| formula | symmetry | case | method | remark | result | experiment |
|---|---|---|---|---|---|---|
| titanium platinum carbide Ti3PtC2 | P63/mmc, #194 | point defect C(i)^×, 48 atoms per supercell | GGA-PBEsol | - | density of states within about 0.4 eV of the Fermi energy 0.505 states/eV per atom | - |
| intermetallic FeCo5Ga2 | I4/mmm, #139 | point defect Li(Ga), on 1 of 8 sublattice sites | vdW-DF2 | - | density of states within about 0.4 eV of the Fermi energy 0.899 states/eV per atom; spin polarization near E_F -51.39 %; total spin moment m_s of the cell 35.67 Bohr magnetons; largest local spin magnetic moment μ_spin 2.652 Bohr magnetons | - |
| D03 Fe3Ga | Fm-3m | Cu substituting for Fe (next to 8 Fe), 1 in 24 | r2SCAN+rVV10 | - | substitution energy E_sub 0.54 eV | - |
| sodium calcium bismuth oxide Na3Ca2BiO6 | Fddd, #70 | point defect Va(Ca)^×, 24 atoms per supercell, pure elements as reference | PET-OMat-S (machine-learned potential) | - | formation enthalpy 8.96 eV | - |
| Nb5Te4 | I4/m | - | rMS-RPBEl | - | density of states within about 0.4 eV of the Fermi energy 0.587 states/eV per atom | - |
| Al6N5P | P31m | - | TASK | - | calculated widest band gap in the vicinity of the Fermi level 4.939 eV; calculated gap between the highest occupied and lowest unoccupied levels 4.939 eV | - |
| intermetallic Mg2RuGa | P63/mmc, #194 | point defect Co(Ru), on 1 of 8 sublattice sites | AM05 | doubtful: it includes the strain energy of another functional's geometry | substitution energy E_sub 0.26 eV | - |
| intermetallic TiNb2Cu | P4mm, #99 | point defect Ti(Nb)^× (next to 4 Cu, 8 Nb and 2 Ti), 32 atoms per supercell, pure elements as reference | PET-OMat-S (machine-learned potential) | - | formation enthalpy -0.22 eV | - |
| intermetallic Hf2V3Rh | R-3m, #166 | point defect Hf(V)^×, 24 atoms per supercell, pure elements as reference | rev-vdW-DF2 | doubtful: it includes the strain energy of another functional's geometry | formation enthalpy 0.71 eV | - |
| intermetallic Zr3Ti3Au2 | Pmm2, #25 | point defect Ti(Zr)^× (site 1 of 2), 32 atoms per supercell | vdW-DF3-opt2 | - | density of states within about 0.4 eV of the Fermi energy 1.149 states/eV per atom | - |
| manganese cobalt lead antimonide Mn4Co8PbSb3 | Pm-3m, #221 | - | GGA-PBEsol | - | volume 13.2 Å³/atom | - |
| K2TaNbO6 | Imm2 | neutral O vacancy (site 1 of 3), 30-atom cell | GGA-PBEsol | doubtful: the moment doesn't fit the electron count, so bands are partly filled on this k-mesh | total spin moment m_s of the cell 0.601 Bohr magnetons; largest local spin magnetic moment μ_spin 0.058 Bohr magnetons | - |
| intermetallic Y4AuAg3 | P4/mmm, #123 | point defect Va(Ag)^× (site 1 of 2), 32 atoms per supercell | GGA-PBEsol | - | density of states within about 0.4 eV of the Fermi energy 0.813 states/eV per atom | - |
| magnesium yttrium gallium sulfide MgYGaS4 | Imma, #74 | point defect Mg(Ga)^×, 28 atoms per supercell, pure elements as reference | SevenNet-0 (machine-learned potential) | - | formation enthalpy -1.10 eV | - |
| intermetallic Ti5Nb2 | C2/c, #15 | - | GGA-PBEsol | without LO-TO splitting | highest phonon wavenumber at q = 0 (without LO–TO splitting) 276 cm⁻¹ | - |
| scandium niobium oxide ScNbO4 | C2/c, #15 | - | TASK | - | calculated minimum direct band gap 4.531 eV | ScNbO4 (P2/c): optical gap 4.8 eV (from a fit with excitons, not a Tauc plot, at room temperature, by diffuse reflectance, on a powder) |
| As4 Cd2 Ge1 | Pnma, #62 | point defect Pb(Ge), on 1 of 4 sublattice sites | r2SCAN+rVV10 | - | substitution energy E_sub 0.66 eV | - |
| PdCoO2 delafossite | - | - | GGA-PBEsol | - | volume 10.1 Å³/atom | - |
| intermetallic In5Sn2Bi4 | P2/m, #10 | - | GGA-PBEsol | - | lattice parameter a 8.347 angstrom; b 3.357 angstrom; c-axis length 10.97 angstrom; density 8.914 g/cm^3; average nearest-neighbor distance 3.186 angstrom; lattice angle β of the conventional cell 93.15 degrees | - |
| InGaSTe | P-6m2 | Sb substituting for Te, 1 in 8 | PBEsol+D3(BJ) | doubtful: the moment doesn't fit the electron count, so bands are partly filled on this k-mesh | total spin moment m_s of the cell 0.746 Bohr magnetons; largest local spin magnetic moment μ_spin 0.129 Bohr magnetons | - |
| indium aluminum oxide In3AlO6 | P-6m2, #187 | point defect P(O) (next to 4 In), on 1 of 18 sublattice sites | r²SCAN | - | substitution energy E_sub 5.39 eV | - |
| Br4 Co1 Rh3 Te4 | R3m, #160 | - | HSE | - | CBM effective mass 0.51 m_e | - |
| intermetallic Ta5Sn | Cmmm, #65 | (0 1 0) facet, 13.7 Å thick | r²SCAN | - | surface formation energy 3.13 J m⁻² | - |
| scandium cobalt arsenide Sc5Co2As | Fmmm, #69 | point defect Pb(As), on 1 of 4 sublattice sites | r²SCAN | - | density of states within about 0.4 eV of the Fermi energy 0.940 states/eV per atom | - |
| Ge1 S1 Sn1 Te3 | P1, #1 | - | GGA-PBEsol | - | volume 31.6 Å³/atom | - |
| Mo1 S7 Se1 Ta3 | R3m, #160 | point defect Va(Ta)^× (site 3 of 3), 36 atoms per supercell | OFR2 | - | density of states within about 0.4 eV of the Fermi energy 0.530 states/eV per atom | - |
| Al3 As2 In2 P3 | Imm2, #44 | - | EV93 | - | mean high-frequency relative permittivity 8.684; directionally averaged long-wavelength refractive index 2.947 | - |
| La2Ir3AgGa4 | P-4m2 | neutral La-on-Ga antisite (site 2 of 3), 30-atom cell, from the pure elements | SevenNet-l3i5 (machine-learned potential) | - | formation enthalpy 0.55 eV | - |
| Ca1 Pb4 Se1 Te4 | I4/m, #87 | - | PET-OMat-S (machine-learned potential) | - | Voigt–Reuss–Hill shear modulus 19.99 GPa; isotropic Young's modulus in the Voigt–Reuss–Hill (VRH) scheme 51.04 GPa; elastic stiffness constant C11 83.76 GPa; elastic stiffness constant C12 22.05 GPa; elastic stiffness constant C13 9.01 GPa; elastic stiffness constant C33 94.93 GPa | - |
| zirconium gallium nitride Zr10Ga6N | P-31m, #162 | point defect Va(Zr)^× (site 3 of 3), 34 atoms per supercell | HSE | - | density of states within about 0.4 eV of the Fermi energy 0.593 states/eV per atom | - |
| intermetallic ScTi3 | P63/mmc, #194 | point defect Lu(Sc), on 1 of 6 sublattice sites | HSEsol | - | density of states within about 0.4 eV of the Fermi energy 0.694 states/eV per atom | - |
| D019 Fe3Ge | - | point defect Ni(Fe), 8.33% Ni-doped | WC | - | density of states within about 0.4 eV of the Fermi energy 0.775 states/eV per atom; spin polarization near E_F -28.62 %; total spin moment m_s of the cell 25.07 Bohr magnetons; largest local spin magnetic moment μ_spin 2.357 Bohr magnetons | - |